formula & space group & case & experiment & functional & remark & result \\
\hline
C$_{2}$HgN$_{2}$ & I-42d, no. 122 & at 0.5 GPa & C2HgN2 (I-42d) at ambient pressure: highest zone-centre phonon = 2194 cm⁻¹ (infrared spectroscopy) & HSE06+D3(BJ) & without LO-TO splitting & maximum zone-center phonon frequency (no LO-TO splitting) 2322 cm-1 \\
Ca$_{3}$ZnO$_{4}$ & Cmmm, no. 65 & - & - & MACE-MPA-0 (machine-learned potential) & - & E$_{form}$ -2.64 eV per atom \\
CdTlGaSe$_{2}$Te$_{2}$ & C2, no. 5 & on the lattice of CdInGaSe2Te2 & - & r2SCAN50+SOC & - & computed bandgap 3.04 eV \\
Hf2TiSb & P4/mmm & - & - & MS1 & - & magnetic moment 0.39 Bohr magnetons per atom \\